DFT results

compound & symmetry & case & functional & remark & result & experimental value \\
\hline
NbCr2 & P63/mmc & - & SevenNet-0 (machine-learned potential) & - & cell volume per atom 14.1 Å^3/atom & NbCr2 (Fd-3m): volume 14.13 Å³/atom (diffraction) \\
HfTa5C5 & C2/m & neutral B_i, 33-atom supercell & optB88-vdW & - & N(E) within ~0.4 eV of EF 0.301 states/eV per atom & - \\
La8PtAs3Te4 & R-3m & Se_Te (site 1 of 2), 1 of 8 replaced & r2SCAN+SOC & - & N(E) within ~0.4 eV of EF 0.583 states/eV per atom & - \\
Pd3AuTe8 & C2/m & neutral Vac_Pd (site 2 of 2), 36-atom supercell & LDA & - & N(E) within ~0.4 eV of EF 0.516 states/eV per atom & - \\
ZrCr6P4 & P-6m2 & - & PBEsol & - & N(E) within ~0.4 eV of EF 1.086 states/eV per atom & - \\
Ca4GeS5 & I4 & (100) surface, 8.9 Å film & PBEsol & - & ionization energy 4.28 eV & - \\
KMoPO5Cl & P4/nmm & (100) surface, 12.9 Å film & LDA & - & conduction band minimum below the vacuum level 4.90 eV & - \\
In5P3As2 & C2 & (100) surface, 18.8 Å film & HSE06 & - & conduction band minimum below the vacuum level 3.37 eV & - \\
NaAgGa2S4 & I-4 & neutral Vac_Ga (site 2 of 2), relative to the pure elements, supercell of 32 atoms & WC & doubtful: it includes the strain energy of another functional's geometry & defect formation energy 4.62 eV & - \\
NiBi2F8 & - & Sn_Bi in a sheet, 1 of 6 replaced & r2SCAN & not the ground state & lattice parameter along the a axis 3.467 Å; cell parameter along the b axis 19.21 Å; z_max − z_min of the atomic positions 2.820 Å; mean dopant-site bond length (CN = 8) 2.299 Å; relative change in area per atom -1.146 % & - \\
KMnF3 & Pnma & Fe substituting for Mn, 1 in 8 & LC-ωPBE & not the ground state & calculated maximum gap around the Fermi energy 9.398 eV; calculated electronic gap between occupied and empty levels 9.398 eV; total spin moment per cell 39 Bohr magnetons; highest spin moment of any atom 4.457 Bohr magnetons & - \\
Mg2CdZnO4 & I-42m & - & r2SCAN & - & lattice parameter along the a axis 4.708 Å; lattice parameter c 9.239 Å; mass per unit volume 4.709 g/cc; ⟨dNN⟩ 2.004 Å; shortest interatomic distance 1.978 Å & - \\
VRhAs & - & (100) slab, approx. thickness 12 Å, Bi instead of the outermost As & r2SCAN & - & net magnetic moment μ 0.37 μB/atom & - \\
InVO4 & Cmcm & Se substituting for V, 1 in 6 & HSE06 & - & calculated maximum gap around the Fermi energy 1.818 eV; calculated electronic gap between occupied and empty levels 1.818 eV; total spin moment per cell 1 Bohr magnetons; highest spin moment of any atom 0.250 Bohr magnetons & - \\
Sc4InGeC2(11-20) & P-6m2 & 6.6-Å-thick slab & HSE06 & - & WF 2.67 eV & - \\
TiAl7 & P2/m & Zr substituting for Ti, 1 in 4 & PBEsol & - & N(E) within ~0.4 eV of EF 0.466 states/eV per atom & - \\